{"formula": "(10-1) SrP2 surface", "sg": "P2_1/c, monoclinic", "xc": "r²SCAN", "surface energy σ [J m⁻²]": 0.71}
{"formula": "LiZnGaSe3", "sg": "Cm, monoclinic", "xc": "G0W0 with spin-orbit coupling", "theoretical bandgap energy [eV]": 2.93}
{"formula": "Ta6O", "sg": "C2/m", "xc": "r²SCAN", "enthalpy of formation [eV per atom]": -0.62}
{"formula": "Mg3Ti9O20", "sg": "Cm, monoclinic", "xc": "r²SCAN", "mean atomic volume [A^3/atom]": 11.4}
{"formula": "(110) Tb2PdAg surface", "sg": "Fm-3m, cubic", "xc": "r²SCAN", "surface energy σ [J m⁻²]": 1.03}
{"formula": "SrSc2S4", "sg": "Pnma, orthorhombic", "xc": "evGW0", "theoretical bandgap energy [eV]": 3.17}
{"formula": "BaGaN", "sg": "C2/m, monoclinic", "xc": "r²SCAN", "enthalpy of formation [eV per atom]": -0.63}
{"formula": "CuCd2GaSe4", "sg": "Pmn2_1, orthorhombic", "xc": "r²SCAN", "theoretical bandgap energy [eV]": 0.61}
{"formula": "B20 RhSi", "sg": "P213", "case": "(100) surface", "xc": "r²SCAN", "WF [eV]": 4.55}
{"formula": "In3AlO6", "sg": "R-3", "xc": "r2SCAN+rVV10", "mean atomic volume [A^3/atom]": 11.7}
{"formula": "ordered CdSe0.25S0.75", "sg": "Pmn2_1, orthorhombic", "case": "interstitial potassium atom", "xc": "the study of a defect (r2SCAN, against HSE06's band edges)", "defect formation energy E_f (E_F at midgap, most favorable chemical potentials) [eV]": 0.78, "energy to form the interstitial from its elemental reservoir at a mid-gap Fermi level [eV]": -0.75}
{"formula": "ordered ZnSe0.75S0.25", "sg": "R3m, rhombohedral", "xc": "r²SCAN", "ionisation energy of a hydrogen-like donor [meV]": 24.6, "orbit radius of a donor electron in the hydrogenic model [Å]": 31.4, "effective static dielectric constant seen by a point charge": 9.3}
{"formula": "TaWB", "sg": "Cmcm, orthorhombic", "xc": "r²SCAN", "mean atomic volume [A^3/atom]": 12.8}
{"formula": "(101) ScPtGe surface", "sg": "Pnma, orthorhombic", "xc": "the study of adsorption in BEEF-vdW (on RPBE's structures)", "standard deviation of the hydrogen adsorption energy over the BEEF-vdW ensemble [eV]": 0.23, "standard deviation of the sulfur adsorption energy over the BEEF-vdW ensemble [eV]": 0.29, "spread of the difference between the H* and S* binding energies across the BEEF-vdW ensemble [eV]": 0.16}
{"formula": "Ti5Cu", "sg": "Cmmm", "xc": "r²SCAN", "modulus of elasticity in shear [GPa]": 45, "Young's modulus [GPa]": 118}
{"formula": "orthorhombic BiSbSe3", "sg": "Pnma", "case": "neutral Sb vacancy, Sb-rich", "xc": "r2SCAN+rVV10", "E_f [eV]": 2.15}
{"formula": "ZnMnGeO4", "sg": "R-3, rhombohedral", "case": "ion: Cu, by: interstitial, directions: 1", "xc": "HSE06 (on a learned potential's structures, which DFT didn't relax again where its forces were small, with any size correction from that potential's own relaxations, and in HSE06's lattice)", "HSE06 migration barrier of interstitial Cu along the lowest-energy path [eV]": 0.451}
{"formula": "(40-1) Mn3As2 surface", "sg": "C2/m, monoclinic", "xc": "r²SCAN", "WF [eV]": 4.19}
{"formula": "ScIn3S6", "sg": "I4_1/amd, tetragonal", "xc": "r²SCAN", "ρ [g/cc]": 4.07, "decomposition energy (negative if stable) [meV/atom]": 24, "E_coh per atom [eV per atom]": 4.00}
{"formula": "HoAgTe2", "sg": "P-42_1m, tetragonal", "xc": "HSE06", "remark": "4f levels left out", "theoretical bandgap energy [eV]": 1.46}
{"formula": "Ga2GeTe", "sg": "I-42d", "xc": "a learned potential, on slabs that it relaxed and DFT didn't", "area-weighted surface energy of the Wulff shape (MLIP-relaxed slabs, no DFT relaxation) [J m⁻²]": 0.78, "area fraction of the dominant facet family in the Wulff shape (MLIP-relaxed slabs, no DFT relaxation) [%]": 39, "equilibrium morphology flatness from MLFF-optimised slabs without DFT re-optimisation": 1, "elongation of the Wulff construction from slabs optimized with a machine learning interatomic potential but not with DFT": 1.06, "Wulff particle sphericity Ψ (surface slabs relaxed by a machine-learning force field, not DFT)": 0.96}
{"formula": "Mg6TiO8", "sg": "Fm-3m, cubic", "xc": "G0W0 from r2SCAN", "theoretical E_g,dir − E_g (G0W0, no excitonic effects) [eV]": 0.03}
{"formula": "rock-salt SrSe", "sg": "Fm-3m", "xc": "r2SCAN+rVV10", "ρ [g/cc]": 4.55, "decomposition energy (negative if stable) [meV/atom]": -511, "E_coh per atom [eV per atom]": 4.71, "measured": "density = 4.54 g/cm³, cohesive energy = 776 kJ/mol (heats of formation)"}
{"formula": "CaB2O4", "sg": "P2_1/c, monoclinic", "xc": "r²SCAN", "bulk modulus [GPa]": 169}
{"formula": "(010) YIrZn2 surface", "sg": "Cmcm, orthorhombic", "xc": "RPBE", "remark": "on (010), next to Y and Zn", "DFT-RPBE N2 dissociation barrier starting from the gas-phase molecule [eV]": 1.43, "DFT-RPBE N2 dissociation barrier relative to the adsorbed molecule [eV]": 1.64, "RPBE transition-state energy for N2 dissociation [eV]": 1.426, "DFT-RPBE energy of side-by-side N2 dissociation products [eV]": 0.64}
{"formula": "KTaO3", "sg": "Pm-3m, cubic", "xc": "r²SCAN", "ρ [g/cc]": 7.01, "decomposition energy (negative if stable) [meV/atom]": -87, "E_coh per atom [eV per atom]": 6.37, "measured": "density = 7.015 g/cm³ (cubic, single crystal)"}
{"formula": "Y2ZrO5", "sg": "P21/c", "xc": "DD-RSH-CAM with spin-orbit coupling", "theoretical DD-RSH-CAM minimum direct gap minus fundamental gap [eV]": 0.00}
{"formula": "orthorhombic GeS", "sg": "Pnma", "xc": "r2SCAN+rVV10", "mean atomic volume [A^3/atom]": 21.0, "measured": "volume = 20.48 Å³/atom (diffraction)"}
{"formula": "(11-20) ZnAlSbS surface", "sg": "R3m, rhombohedral", "xc": "r2SCAN+rVV10", "surface energy σ [J m⁻²]": 0.48}
{"formula": "Ra3LaMn2O8", "sg": "Amm2, orthorhombic", "xc": "r²SCAN", "ρ [g/cc]": 8.12, "decomposition energy (negative if stable) [meV/atom]": 39, "E_coh per atom [eV per atom]": 5.39, "electronic density of states at the Fermi level N(E_F) [per eV per atom]": 0.04}
{"formula": "BaNi2Si", "sg": "Pmmn", "case": "(001) surface", "xc": "RPBE", "hydrogen adsorption energy calculated with the RPBE functional [eV]": -0.226, "CO adsorption energy (RPBE) [eV]": -1.37, "DFT-RPBE adsorption energy of atomic hydrogen minus that of CO [eV]": 1.14}
{"formula": "Zn14AuGaTi16O48", "sg": "R3", "xc": "HSEsol", "enthalpy of formation [eV per atom]": -2.54}